| formula | space group | measured | method | calculated min. direct gap [eV] |
|---|---|---|---|---|
| RbKPdTe2 | Cmc21 | - | DFT-PBE | 1.05 |
| BN | P$\bar{6}$m2, no. 187 | BN (hexagonal (h-BN), P63/mmc): smallest direct gap 6.45 eV (film, doped, 300 K, photocurrent excitation spectroscopy) | hybrid DFT (HSE06) | 5.56 |